Within DFT (r2SCAN), cubic NaSbF6 (sodium hexafluoroantimonate) in Fm-3m, No. 225 is found to have an average volume per atom of 18 Å³ per atom. Experiment gives NaSbF6 (Fm-3m) a volume of 17.13 Å³/atom (diffraction).
Within r²SCAN+rVV10, monoclinic ordered ScSn0.5Si0.5Se3 in C2/c, No. 15 is found to have an average volume per atom of 27 Å³ per atom.
Within DFT (r2SCAN), triclinic Nb6C in P-1, No. 2 is found to have an average volume per atom of 17 Å³ per atom.
Within DFT (PBEsol), Ti3Cr2Mn3C3 in P4/mmm is found to have an average volume per atom of 11 Å³ per atom.
Within r²SCAN+rVV10, tetragonal LiMn2FeTe4 in I-42m, No. 121 is found to have an average volume per atom of 30 Å³ per atom.
orthorhombic Li2Hf2NbN5 in Cmcm, No. 63 (non-spin-polarized) was studied in DFT (r2SCAN), where its average volume per atom equals 11 Å³ per atom.
Within PBE0, Si5C2O14 in P-4n2 is found to have an average volume per atom of 15 Å³ per atom.
Within r²SCAN+U, RbVP2O7 in P21/c is found to have an average volume per atom of 14 Å³ per atom. As measured, it has a volume of 13.61 Å³/atom (diffraction).
cubic Ca3Co3Fe2O12 in Ia-3d, No. 230 was studied in r²SCAN+U, where its average volume per atom equals 12 Å³ per atom.
AgSbTe3 in R-3m was studied in r²SCAN+rVV10, where its average volume per atom equals 29 Å³ per atom.
Within DFT (r2SCAN), orthorhombic MnFe2B4 in Immm, No. 71 is found to have an average volume per atom of 8 Å³ per atom.
orthorhombic Ba3SiO in Pnma, No. 62 was studied in r²SCAN+rVV10, where its average volume per atom equals 30 Å³ per atom.